Computed values

SrFeNiAs$_{2}$ in I-4m2, tetragonal by r²SCAN → minimum iron–arsenic bond distance d$_{min}$ 2.37 angstrom, minimum nickel–arsenic bond distance d$_{min}$ 2.37 angstrom, minimum strontium–arsenic bond distance d$_{min}$ 3.30 angstrom
Tl$_{2}$LaCu$_{3}$F$_{12}$ in P-1, triclinic by r2SCAN+U → ΔE$_{f}$ -2.43 eV per atom
BaY2Zn6 in P6/mmm by r²SCAN → PDOS(E$_{F}$) of barium 5d orbitals per eV per atom of Ba 0.74, PDOS(E$_{F}$) of yttrium 4d orbitals per eV per atom of Y 1.12, PDOS(E$_{F}$) of zinc 3d orbitals per eV per atom of Zn 0.009
BaRh$_{2}$P$_{2}$ in C2/c, monoclinic by r²SCAN → ΔE$_{f}$ -1.09 eV per atom
Heusler ScPt$_{2}$Sn by r²SCAN → wavelength at the reflectance minimum 450 nm, reflectance at the dip minimum 30 %
Sr2AgN in Cmcm by r²SCAN → C$_{abs}$/V of a small sphere in water (400–700 nm) 28 μm²/μm³, C$_{abs}$/V of a small sphere in water (700–1350 nm) 4.3 μm²/μm³
W$_{2}$Ni$_{6}$Ru in C2/m, monoclinic by r²SCAN → C$_{abs}$/V of a small sphere in water (400–700 nm) 8.5 μm²/μm³, C$_{abs}$/V of a small sphere in water (700–1350 nm) 3.1 μm²/μm³
Ga$_{2}$GeS in I-42d, tetragonal by r²SCAN → m$_{e}$* 0.10 m_e
Sc5Zr5As6 in Amm2 by r²SCAN → 3d orbital population per Sc atom (occupied states) 1.9, band center ε_3d − E$_{F}$ of occupied Sc states -1.93 eV, 4d orbital population per Zr atom (occupied states) 3.3, band center ε_4d − E$_{F}$ of occupied Zr states -2.23 eV, 4s orbital population per As atom (occupied states) 1.5, band center ε_4s − E$_{F}$ of occupied As states -11.83 eV
ordered K$_{1.5}$Na$_{0.5}$S in Ibam, orthorhombic by r2SCAN+rVV10 → mean K Bader volume 23.6 Å^3, mean Na Bader volume 9.9 Å^3, mean S Bader volume 46.1 Å^3
Tl$_{3}$MnSn$_{2}$Te$_{6}$ in C2/m, monoclinic by r2SCAN+rVV10 → mean Tl Bader volume 29.7 Å^3, mean Mn Bader volume 14.1 Å^3, mean Sn Bader volume 23.1 Å^3, mean Te Bader volume 36.8 Å^3
Na$_{3}$Li$_{2}$AlSi$_{2}$O$_{8}$ in Cmce, orthorhombic by r²SCAN → formation energy relative to the convex hull 4 meV per atom, cohesive energy (E$_{coh}$) 5.32 eV per atom, density 2.68 g/cm³; vs experimental value: density = 2.666 g/cm³ (orthorhombic, powder, X-ray density)
BaCuFeF$_{7}$ in Cc, monoclinic by r2SCAN+U → 5p orbital population per Ba atom (occupied states) 6.0, barycentre of the filled part of the Ba 5p band referenced to the valence band edge E$_{v}$ -9.74 eV, 3d orbital population per Cu atom (occupied states) 9.1, barycentre of the filled part of the Cu 3d band referenced to the valence band edge E$_{v}$ -2.71 eV, 3d orbital population per Fe atom (occupied states) 5.5, barycentre of the filled part of the Fe 3d band referenced to the valence band edge E$_{v}$ -6.07 eV
KBaBi in P6$_{3}$/mmc, hexagonal by r2SCAN+rVV10 → m$_{e}$* 0.17 m_e
Pd$_{3}$B in Pnma, orthorhombic by r²SCAN → DOS at the Fermi level 0.36 per eV per atom
Cu$_{2}$BeSnTe$_{4}$ in I-4, tetragonal by r2SCAN+rVV10 → ΔE$_{f}$ -0.23 eV per atom
PbCuInCl$_{6}$ in P-31c, trigonal by r2SCAN+rVV10 → mean atoms-in-molecules (AIM) charge on Pb 1.35 e, mean atoms-in-molecules (AIM) charge on Cu 0.73 e, mean atoms-in-molecules (AIM) charge on In 1.74 e, mean atoms-in-molecules (AIM) charge on Cl -0.64 e
Zr$_{2}$MnPt$_{3}$Si$_{4}$ in P-4m2, tetragonal by r²SCAN → calculated E$_{g}$ (with SOC) 0.00 eV
LaPtSb in P63/mmc by r2SCAN+rVV10 → unscreened plasma energy of the conduction electrons 1.86 eV, minimum Drude plasma frequency over polarization directions 1.17 eV, lowest bulk plasmon energy 12.65 eV, solar energy absorption of an opaque layer 53 %, visible transmittance T$_{vis}$ at a film thickness of 10 nm 33 %, width of the hyperbolic region 0.00 eV
C7H12ClNO3S in P-1 by r2SCAN+rVV10 → minimum hydrogen–chlorine bond distance d$_{min}$ 2.00 angstrom
Ba2CaCu2ZnO6 in P4/mmm by r²SCAN → splitting between the top valence band and the next same-spin band 0.00 eV
FrAuH2 in R-3m by r2SCAN+rVV10 → minimum gold–hydrogen bond distance d$_{min}$ 1.64 angstrom, minimum francium–hydrogen bond distance d$_{min}$ 3.07 angstrom
ZnFeP2O7 in P-1 by r2SCAN+U shifted to the HSE06 gap → refractive index (589 nm, 35° from c) 1.72, n(589 nm) at 45° from the a axis 1.74, n(589 nm) at 29° from the b axis 1.76
RbSbS$_{3}$ in P2$_{1}$, monoclinic by r2SCAN+SOC → spin-orbit-induced spin splitting in the valence band 55 meV, energy separation of the spin-split conduction bands 39 meV, spin-splitting coefficient α for conduction electrons 0.37 eV Å
Cu$_{4}$GaP$_{10}$ in R3m, rhombohedral by r²SCAN → mean Cu Bader volume 14.0 Å^3, mean Ga Bader volume 15.5 Å^3, mean P Bader volume 18.1 Å^3
SrMgAl$_{2}$ in Cmcm, orthorhombic by r²SCAN → nearest-neighbour spacing d(Al–Al) 2.66 angstrom, minimum magnesium–aluminum bond distance d$_{min}$ 3.02 angstrom, minimum strontium–magnesium bond distance d$_{min}$ 3.34 angstrom
La$_{2}$Pd$_{3}$Al$_{9}$ in C2/c, monoclinic by r²SCAN → mean La Bader volume 22.0 Å^3, mean Pd Bader volume 29.4 Å^3, mean Al Bader volume 13.3 Å^3
La$_{2}$Co$_{2}$AlC in Immm, orthorhombic by r²SCAN (remark: With all its spins parallel, the crystal lies 13 meV per spin above this order in r2SCAN, which is far less than in the model. So its spins don't follow the model, and none of these values can be relied on) → Weiss temperature θ$_{W}$ -159 K
Mn(N$_{2}$H$_{4}$)(SO$_{4}$) in Pccn, orthorhombic by r²SCAN → volume 9.5 Å³/atom; vs experimental value: volume = 9.55 Å³/atom (293 K, diffraction)
CaAsP in C2, monoclinic by r²SCAN → elastic tensor component C$_{11}$ 128 GPa, elastic tensor component C$_{12}$ 32.1 GPa, elastic tensor component C$_{13}$ 25.7 GPa, elastic tensor component C$_{22}$ 84.9 GPa, elastic tensor component C$_{23}$ 18.4 GPa, elastic tensor component C$_{33}$ 68.3 GPa
Ba2Sb2O2Se3 in C2/m by r2SCAN+rVV10 → modulus of rigidity 23.8 GPa, E 59.8 GPa, Poisson's ratio (μ) 0.26, density 5.66 g/cm³, bulk modulus under hydrostatic loading 38.7 GPa, universal anisotropy factor A$_{U}$ 0.62
C$_{16}$H$_{14}$INS in P-1, triclinic by r2SCAN+rVV10 → ΔE$_{f}$ 0.00 eV per atom